Simulation summary

crystal & symmetry & system & theory & V/N [Å^3/atom] & experimental value \\
\hline
Zr$_3$CN$_2$ & No. 71 & -2% strain applied along the [001] axis & DFT-PBE & 12.4 & - \\
Au$_4$NBr & No. 215 & - & r2SCAN+rVV10 & 22.4 & - \\
rutile tin(IV) oxide & No. 136 & - & MACE-MPA-0 (machine-learned potential) & 12.5 & volume = 11.92 Å³/atom (diffraction) \\
wurtzite zinc monosulfide & No. 186 & -1% strain applied along the [11$\bar{2}$0] axis & SevenNet-0+D3(BJ) (machine-learned potential) & 19.5 & unstrained ZnS (P63mc): volume = 19.81 Å³/atom (diffraction) \\
Cu$_2$Co$_3$Ni$_3$ & No. 166 & P = 5 GPa & DFT-PBE & 11.0 & - \\
ordered Hg$_{0.5}$Zn$_{0.5}$S & No. 156 & - & PET-OMAD-S (machine-learned potential) & 22.1 & - \\
AlB$_3$As$_4$ & No. 44 & P = 1.5 GPa & r2SCAN+D3(BJ) & 15.5 & - \\
TaW3C2N2 & Pmm2 & +2% biaxial strain in the (001) plane & DFT-PBEsol & 10.6 & - \\
ordered In$_{0.75}$Ga$_{0.25}$As$_{0.25}$Sb$_{0.75}$ & No. 25 & - & PET-MAD-S 1.6 (machine-learned potential) & 31.7 & - \\
TiSi$_2$O$_6$ & No. 5 & +2% strain applied along the [010] axis & LAK & 14.4 & - \\
CsCl-type lithium chloride & - & - & DFT-PBE & 17.6 & LiCl (Fm-3m): volume = 17.00 Å³/atom (diffraction) \\
vanadium(IV) oxide & No. 225 & - & vdW-DF-cx+U & 8.9 & VO2 (P21/c): volume = 9.84 Å³/atom (diffraction) \\